Simulation summary

formula & symmetry & system & functional & remark & work function φ [eV] & experiment \\
\hline
(110) CsCl-type RuHf surface & - & 11.3 Å thick film & DFT-r2SCAN & - & 4.4 & - \\
(110) CoFe3B2 surface & Fmm2 & 7.0 Å thick film & DFT-r2SCAN & doubtful & 4.2 & - \\
TiHfSe4 & C2/m & freestanding sheet, number of layers: 2 & PBE+D3(BJ) & - & 5.3 & - \\
(10-10) epsilon-TiO surface & - & 11.4 Å thick film & DFT-r2SCAN & - & 3.9 & TiO (phase not stated): work function = 4.7 eV (photoemission spectroscopy) \\
(010) WTa surface & Cmmm & 18.5 Å thick film & DFT-PBE & - & 4.8 & - \\
(0001) alpha-Ti surface & P63/mmc & 6.9 Å thick film & DFT-PBE & - & 4.5 & work function = 4.45 eV ((0001) face) \\
Li5Sn2 & R-3m & (0001) surface, 6.6 Å film & DFT-PBEsol & - & 2.8 & - \\
(0001) AlRh3 surface & P63/mmc & 8.6 Å thick film & DFT-PBEsol & - & 4.9 & - \\
In & - & (001) slab, about 11 Å thick, with aluminum in place of the outermost indium & DFT-PBEsol & doubtful & 4.4 & - \\
PtAgCu3 & R3m & (11-20) surface, 6.8 Å film & DFT-PBE & - & 4.5 & - \\
In2PSb & - & (11-20) slab, around 8 Å in thickness, indices relative to the ordered structure's axes & DFT-PBEsol & - & 4.1 & - \\
(010) PbAu2Na2Ge surface & Cm & 6.9 Å thick film & DFT-PBE & - & 3.7 & - \\
(11-20) TaTiHfN3 surface & P3m1 & 9.2 Å thick film & DFT-PBE & - & 3.0 & - \\
CoAg & - & (11-20) film, about 8 Å thick ({110} on the underlying cubic axes), with Rh for the outermost Ag & DFT-PBE & - & 4.5 & - \\
TiVSi4 & F222 & (110) surface, 4.0 Å film & DFT-PBEsol & - & 4.0 & - \\
(100) SnSi2CGe2 surface & I-4m2 & 7.3 Å thick film & DFT-r2SCAN & - & 5.0 & - \\
(010) β-WP2 surface & - & 5.6 Å thick film & rev-vdW-DF2 & - & 5.2 & - \\
BiPbTi2O6 & R3 & freestanding sheet, 1 monolayer & DFT (LDA) & doubtful & 2.5 & - \\
TiSnSSe3 & Pm & sheet, 2 layers & r²SCAN+SOC & - & 5.9 & - \\
NiPdGeSi & - & (100) slab, thickness t ≈ 8 Å (ordered-cell indices), Pt substitution at the outermost Ge sites & DFT-PBE & - & 4.8 & - \\
(10-10) Mn2Ta surface & P63/mmc & 4.1 Å thick film & DFT-r2SCAN & doubtful & 4.4 & - \\
NbTa & - & (010) slab, slab thickness ca. 14 Å, Miller indices {110} in the underlying cubic lattice, Ti substitution at the outermost Nb positions & DFT-PBE & - & 4.6 & - \\
(100) B3NP2 surface & Imm2 & 4.5 Å thick film & LAK & - & 5.9 & - \\
(110) Nb2Ti3N5 surface & I4/mmm & 4.3 Å thick film & DFT-PBEsol & - & 3.1 & - \\